Calculated properties

crystal & space group & method & volume [Å³/atom] & experiment \\
\hline
monoclinic AlGaO3 & C2/m & PBE & 10.5 & - \\
Na$_2$MgPb & P6$_3$/mmc & LDA & 27.0 & volume 28.75 Å³/atom (293 K, diffraction) \\